Calculated properties

Within HSE06, monoclinic CaCoS2O8 in C2/m, no. 12 is found to have a calculated bandgap energy of 4.97 eV.
Within MACE-MPA-0 (machine-learned potential), trigonal CsGeSbI6 in P312, no. 149 is found to have a cell volume per atom of 52.6 Å^3/atom.
Ti3VO8 in C222 was studied in PET-OMat-S (machine-learned potential) (remark: without LO-TO splitting), where its maximum zone-center phonon frequency (no LO-TO splitting) equals 775 cm⁻¹.
Within HSE06, tetragonal PdAuCu2In8 in I4/mmm, no. 139 is found to have a cell volume per atom of 22.0 Å^3/atom.
Within HISS, infinite-layer LaNiO2 (+0.8% uniaxial strain along [001]) is found to have an electronic density of states near the Fermi level (within about 0.2 eV) of 0.043 states/eV per atom, a spin polarization P close to the Fermi level of 73.56 %, a highest spin magnetic moment among all atomic sites of 1.000 μB, a total energy per atom referenced to zero strain of 0.682 meV/atom and an applied uniaxial stress (σ > 0 for tension) of 2.068 GPa.
hexagonal Ni7Sn in P-6m2, no. 187 was studied in r²SCAN, where its electronic density of states near the Fermi level (within about 0.2 eV) equals 1.220 states/eV per atom, its spin polarization P close to the Fermi level equals -69.75 % and its highest spin magnetic moment among all atomic sites equals 0.790 μB.
orthorhombic SnTiO3 in Amm2, no. 38 (on the lattice of GeTiO3) was studied in r²SCAN, where its conduction-band effective mass equals 1.00 mₑ.
Rb2PbSe2 in Ibam was studied in GGA-PBEsol, where its cell volume per atom equals 38.7 Å^3/atom.
monoclinic ZnPb2S2Se in C2, no. 5 was studied in GGA-PBEsol, where its calculated bandgap energy equals 0.27 eV.
Within r²SCAN, Cd2Hg4Se3S3 in P1 (-1% biaxial strain in the (010) plane) is found to have a total energy per atom referenced to zero strain of 1.387 meV/atom and a half-trace of the in-plane stress tensor (compression negative) of -0.747 GPa.
tetragonal Ti4Pt5Al in P4/mmm, no. 123 (on the lattice of Ti4Ru5Al) was studied in GGA-PBEsol, where its average distance from each atom to its closest neighbor equals 2.615 Å and its ⟨d⟩ from the Pt site to its 8 NNs equals 2.626 Å.
Within HSE06, V2RuNi3 in P4/mmm is found to have a calculated bandgap energy of 0.00 eV.
Within r²SCAN, orthorhombic Y4CoCuS2 in Amm2, no. 38 (+1.5% biaxial strain in the (001) plane) is found to have a distance from copper to the furthest atom in its first coordination sphere of 2.483 Å and an out-of-plane strain normal to (001) of -1.029 %.
Within r2SCAN+rVV10, tetragonal ScMn2Al4 in I4/mmm, no. 139 is found to have a cell volume per atom of 15.4 Å^3/atom.
cubic Rb2AgNiF6 in Fm-3m, no. 225 was studied in r²SCAN, where its ΔHf equals -2.38 eV atom⁻¹.
tetragonal Pt5SnP in P4/mmm, no. 123 was studied in GGA-PBEsol, where its cell volume per atom equals 15.7 Å^3/atom.
Within TASK, hexagonal Ba6AlBiSb in P-6, no. 174 is found to have an electronic density of states near the Fermi level (within about 0.2 eV) of 0.704 states/eV per atom.
trigonal MgIn2SnO6 in P-3m1, no. 164 (on the lattice of MgGa2SnO6) was studied in SCAN0, where its calculated bandgap energy equals 3.35 eV.
rhombohedral ReMoS2Se2 in R3m, no. 160 was studied in r2SCAN+D3(BJ), where its electronic density of states near the Fermi level (within about 0.2 eV) equals 0.636 states/eV per atom.
Within PET-MAD-S 1.6 (machine-learned potential), trigonal Cd3HgSSe3 in P3m1, no. 156 is found to have a G_VRH of 16.09 GPa, a Young's modulus (Voigt–Reuss–Hill average) of 43.57 GPa, an elastic modulus C11 of 72.78 GPa, an elastic modulus C12 of 39.68 GPa, an elastic modulus C13 of 35.68 GPa and an elastic modulus C33 of 79.24 GPa.
orthorhombic Ba2GaSb2 in Cmc21, no. 36 was studied in PET-MAD-S 1.6 (machine-learned potential) (remark: without LO-TO splitting), where its maximum zone-center phonon frequency (no LO-TO splitting) equals 158 cm⁻¹.
Within r²SCAN, tetragonal InTe in I4/mcm, no. 140 (+1.6% uniaxial strain along [001]) is found to have a cell volume per atom of 33.6 Å^3/atom. When unstrained InTe (Fm-3m) is measured, the volume is 29.22 Å³/atom (diffraction).
Within LDA (VWN), trigonal Ta2ReS4Se2 in P3m1, no. 156 is found to have an electronic density of states near the Fermi level (within about 0.2 eV) of 0.806 states/eV per atom, a spin polarization P close to the Fermi level of 3.62 % and a highest spin magnetic moment among all atomic sites of 0.174 μB.
Within r²SCAN, SrCu2GeSb2 in P-3m1 (+1% biaxial strain in the (0001) plane) is found to have an out-of-plane strain normal to (0001) of -1.254 %.
Within r2SCAN+D3(BJ), monoclinic Sr4GeSeBr2 in P2/m, no. 10 is found to have a median of the optical transition energies of 2.861 eV.
triclinic C4H8N10O8 in P-1, no. 2 (+3% biaxial strain in the (001) plane) was studied in rVV10, where its cell volume per atom equals 9.9 Å^3/atom. When unstrained C4H8N10O8 (P-1) is measured, the volume is 9.79 Å³/atom (296 K, diffraction).
LiZrRhPb in F-43m was studied in HSE06, where its ΔHf equals -0.72 eV atom⁻¹.
Within GGA-PBEsol, orthorhombic Al2TiO5 in Pnnm, no. 58 (+2% biaxial strain in the (010) plane) is found to have a half-trace of the in-plane stress tensor (compression negative) of 5.178 GPa.
Within PET-OMat-S (machine-learned potential), tetragonal TaP in I41md, no. 109 is found to have a G_VRH of 116.5 GPa, a Young's modulus (Voigt–Reuss–Hill average) of 294.5 GPa, an elastic modulus C11 of 345.2 GPa, an elastic modulus C12 of 164.8 GPa, an elastic modulus C13 of 138.9 GPa and an elastic modulus C33 of 299.2 GPa.
chalcopyrite AgAlS2 in I-42d, no. 122 (+2% biaxial strain in the (100) plane) was studied in AM05, where its calculated bandgap energy equals 1.87 eV. As measured, unstrained AgAlS2 (I-42d) has a band gap of 3.13 eV (single crystal, room-temperature gap).
Within PET-OMat-S (machine-learned potential), trigonal Fe5Pb in P-3m1, no. 164 is found to have a G_VRH of 41.59 GPa, a Young's modulus (Voigt–Reuss–Hill average) of 110.7 GPa, an elastic modulus C11 of 206.7 GPa, an elastic modulus C12 of 87.81 GPa, an elastic modulus C13 of 63.60 GPa and an elastic modulus C33 of 156.9 GPa.
Within PET-OMat-S (machine-learned potential), orthorhombic Zr3Co4Ge4 in Immm, no. 71 is found to have a ΔHf of -0.65 eV atom⁻¹.